Calculations on cubic H1 Lu1 O2 (Pa-3, no. 205) (lattice parameters set to HInO<sub>2</sub> values) with GGA-PBEsol yield a Poisson's ratio (Hill average) of 0.334, a longitudinal speed of sound in a polycrystal of 5.845 km/s, a transverse speed of sound in a polycrystal of 2.918 km/s and an elastic Debye temperature of 461.5 K. Calculations on fcc nickel with GGA-PBE (remark: doubtful) yield a Poisson's ratio (Hill average) of 0.294 and a longitudinal speed of sound in a polycrystal of 5.990 km/s. Experiment gives it a Poisson's ratio of 0.3 (fcc) and a longitudinal speed of sound of 5850 m/s, or 5.85 km/s. With r²SCAN, we obtain for diamond-cubic germanium (remark: doubtful) a Poisson's ratio (Hill average) of 0.197. When Ge (Fd-3m) is measured, the Poisson's ratio is 0.28. With GGA-PBE, we obtain for rock salt muriate of potash a Poisson's ratio (Hill average) of 0.261, a longitudinal speed of sound in a polycrystal of 3.876 km/s, a transverse speed of sound in a polycrystal of 2.203 km/s and an elastic Debye temperature of 228.6 K. Experimentally, KCl (Fm-3m) has a Poisson's ratio of 0.27 (cubic, polycrystal, 293 K), a longitudinal speed of sound of 3.88 km/s (298 K), a transverse speed of sound of 2.18 km/s (sylvite, isotropic polycrystalline average) and a Debye temperature of 227 K (298 K, calorimetric, room temperature fit). Calculations on cubic perovskite yttrium monoaluminate (Pm-3m, no. 221) with GGA-PBE yield a Poisson's ratio (Hill average) of 0.221, a longitudinal speed of sound in a polycrystal of 8.479 km/s, a transverse speed of sound in a polycrystal of 5.073 km/s and an elastic Debye temperature of 769.7 K. When YAlO3 (Pnma) is measured, the longitudinal speed of sound is 8.13 km/s (at room temperature, from the elastic moduli and density). When YAlO3 (perovskite structure, Pnma) is measured, the transverse speed of sound is 4.57 km/s (polycrystal). Calculations on hawleyite (cadmium monosulfide) with GGA-PBEsol yield a Poisson's ratio (Hill average) of 0.369, a longitudinal speed of sound in a polycrystal of 4.203 km/s, a transverse speed of sound in a polycrystal of 1.914 km/s and an elastic Debye temperature of 220.7 K. In the lab, CdS (P63mc) shows a Poisson's ratio of 0.364 (isotropic average of measured elastic constants) and a transverse speed of sound of 1.8 km/s (300 K). In the lab, CdS (hexagonal, P63mc) shows a Debye temperature of 215 K. In the lab, CdS (hexagonal, point group 6mm, P63mc) shows a longitudinal speed of sound of 4500 m/s, or 4.5 km/s (single crystal, extensional mode). With GGA-PBEsol, we obtain for rock salt indium mononitride (lattice parameters set to ScN values) a Poisson's ratio (Hill average) of 0.295, a longitudinal speed of sound in a polycrystal of 7.169 km/s, a transverse speed of sound in a polycrystal of 3.866 km/s and an elastic Debye temperature of 574.6 K. As measured, unstrained InN (P63mc) has a Debye temperature of 660 K (298 K). Calculations on 3C-aluminium nitride with GGA-PBE yield a Poisson's ratio (Hill average) of 0.242, a Vickers hardness (empirical estimate) of 18.23 GPa, a longitudinal speed of sound in a polycrystal of 10.54 km/s, a transverse speed of sound in a polycrystal of 6.148 km/s and an elastic Debye temperature of 922.6 K. Experimentally, AlN (P63mc) has a Poisson's ratio of 0.24 (ceramic, 298 K, hot-pressed). Experimentally, AlN (hexagonal, P63mc) has a Debye temperature of 903 K (from elastic constants, from single-crystal elastic constants). Experimentally, AlN (wurtzite, P63mc) has a Knoop hardness of 1200 kgf/mm² (300 K), a longitudinal speed of sound of 10.127 km/s and a transverse speed of sound of 6333 m/s. Calculations on Cu3Au-type Au<sub>3</sub>Li with GGA-PBEsol yield a Poisson's ratio (Hill average) of 0.376, a longitudinal speed of sound in a polycrystal of 3.364 km/s, a transverse speed of sound in a polycrystal of 1.498 km/s and an elastic Debye temperature of 199.2 K. With r²SCAN, we obtain for cubic strontium zirconium trioxide a Poisson's ratio (Hill average) of 0.254, a longitudinal speed of sound in a polycrystal of 7.513 km/s, a transverse speed of sound in a polycrystal of 4.312 km/s and an elastic Debye temperature of 587.5 K. In the lab, SrZrO3 (Pnma) shows a Poisson's ratio of 0.25. Calculations on diamond cubic Si (Fd-3m) with DFT-LDA yield a Poisson's ratio (Hill average) of 0.225, a Vickers hardness (empirical estimate) of 9.616 GPa, a longitudinal speed of sound in a polycrystal of 8.737 km/s, a transverse speed of sound in a polycrystal of 5.208 km/s and an elastic Debye temperature of 633.8 K. When Si (Fd-3m) is measured, the Poisson's ratio is 0.22 (298 K), the microindentation hardness is 1100 kgf/mm², or 10.79 GPa (293 K, as cast), the longitudinal speed of sound is 9 km/s (cubic), the transverse speed of sound is 5.34 km/s and the Debye temperature is 645 K (cubic, single crystal). With GGA-PBE, we obtain for cubic scandium(III) nitride (Fm-3m, no. 225) a Poisson's ratio (Hill average) of 0.192, a longitudinal speed of sound in a polycrystal of 9.764 km/s, a transverse speed of sound in a polycrystal of 6.031 km/s and an elastic Debye temperature of 877.4 K. In experiments on it, the Debye temperature is 721 K. Calculations on TiSiO4 (F-43m) with GGA-PBE yield a Poisson's ratio (Hill average) of 0.394, a longitudinal speed of sound in a polycrystal of 8.812 km/s, a transverse speed of sound in a polycrystal of 3.693 km/s and an elastic Debye temperature of 450.8 K. With optB88-vdW, we obtain for galena (lead monosulfide) a Poisson's ratio (Hill average) of 0.271, a longitudinal speed of sound in a polycrystal of 3.671 km/s, a transverse speed of sound in a polycrystal of 2.057 km/s and an elastic Debye temperature of 226.2 K. Experimentally, PbS (Fm-3m) has a Poisson's ratio of 0.27 (polycrystal), a longitudinal speed of sound of 3460 m/s (NaCl type), a transverse speed of sound of 1840 m/s (cubic, 298 K) and a Debye temperature of 229 K (from elastic constants). Calculations on cubic lanthanum aluminium oxide with GGA-PBEsol yield a Poisson's ratio (Hill average) of 0.226, a longitudinal speed of sound in a polycrystal of 7.741 km/s, a transverse speed of sound in a polycrystal of 4.608 km/s and an elastic Debye temperature of 688.1 K. Calculations on α-elemental tin with DFT-LDA yield a Poisson's ratio (Hill average) of 0.248, a Vickers hardness (empirical estimate) of 4.172 GPa, a longitudinal speed of sound in a polycrystal of 3.713 km/s, a transverse speed of sound in a polycrystal of 2.150 km/s and an elastic Debye temperature of 221.5 K. In the lab, it shows a Debye temperature of 210 K (gray). In the lab, Sn (I41/amd) shows a Poisson's ratio of 0.36. In the lab, Sn (body-centred tetragonal, I41/amd) shows a Vickers hardness of 5.2 kgf/mm². In the lab, Sn (tetragonal, I41/amd) shows a longitudinal speed of sound of 3293 m/s (polycrystal). In the lab, Sn (β-Sn (white), I41/amd) shows a transverse speed of sound of 1650 m/s, or 1.65 km/s (293 K). Calculations on zinc blende indium monophosphide with r²SCAN yield a Poisson's ratio (Hill average) of 0.279, a Vickers hardness (empirical estimate) of 5.262 GPa, a longitudinal speed of sound in a polycrystal of 4.918 km/s, a transverse speed of sound in a polycrystal of 2.722 km/s and an elastic Debye temperature of 305.8 K. In the lab, it shows a Poisson's ratio of 0.292 (isotropic average of measured elastic constants), a Knoop hardness of 535 kgf/mm² (cubic, 298 K), a longitudinal speed of sound of 5.13 km/s (zincblende, 300 K), a transverse speed of sound of 3.1 km/s (zincblende, 300 K) and a Debye temperature of 321 K. Calculations on c-boron nitride with PBEsol+D3(BJ) yield a Poisson's ratio (Hill average) of 0.123, a Vickers hardness (empirical estimate) of 59.74 GPa, a longitudinal speed of sound in a polycrystal of 16.10 km/s, a transverse speed of sound in a polycrystal of 10.56 km/s and an elastic Debye temperature of 1916 K. In the lab, it shows a Poisson's ratio of 0.15 (cubic), a Knoop hardness of 47 GPa (cubic, HK0.1 load), a longitudinal speed of sound of 16.42 km/s (zinc blende, average calculated from measured elastic moduli), a transverse speed of sound of 11200 m/s (zinc blende, orientational average, inelastic X-ray scattering) and a Debye temperature of 1700 K (zincblende). Calculations on cubic barium dichloride with GGA-PBEsol yield a Poisson's ratio (Hill average) of 0.328, a longitudinal speed of sound in a polycrystal of 3.735 km/s, a transverse speed of sound in a polycrystal of 1.891 km/s and an elastic Debye temperature of 200.1 K. Calculations on cubic potassium calcium trifluoride with DFT-LDA yield a Poisson's ratio (Hill average) of 0.302, a longitudinal speed of sound in a polycrystal of 6.022 km/s, a transverse speed of sound in a polycrystal of 3.208 km/s and an elastic Debye temperature of 421.9 K. With r²SCAN, we obtain for cubic Cd2 Mg1 (Fd-3m, no. 227) (lattice parameters set to MgZn<sub>2</sub> values) a Poisson's ratio (Hill average) of 0.321, a longitudinal speed of sound in a polycrystal of 6.428 km/s, a transverse speed of sound in a polycrystal of 3.298 km/s and an elastic Debye temperature of 436.0 K. Calculations on cubic perovskite PbSnO3 (Pm-3m) (at 5 GPa) with revTPSS yield a Poisson's ratio (Hill average) of 0.286, a longitudinal speed of sound in a polycrystal of 5.820 km/s, a transverse speed of sound in a polycrystal of 3.188 km/s and an elastic Debye temperature of 447.8 K. With r²SCAN, we obtain for cubic perovskite rubidium triiodoplumbate a Poisson's ratio (Hill average) of 0.308, a longitudinal speed of sound in a polycrystal of 2.450 km/s, a transverse speed of sound in a polycrystal of 1.291 km/s and an elastic Debye temperature of 116.0 K. With GGA-PBE, we obtain for cubic copper tantalum selenide (P-43m, no. 215) a Poisson's ratio (Hill average) of 0.234, a longitudinal speed of sound in a polycrystal of 3.185 km/s, a transverse speed of sound in a polycrystal of 1.878 km/s and an elastic Debye temperature of 215.8 K.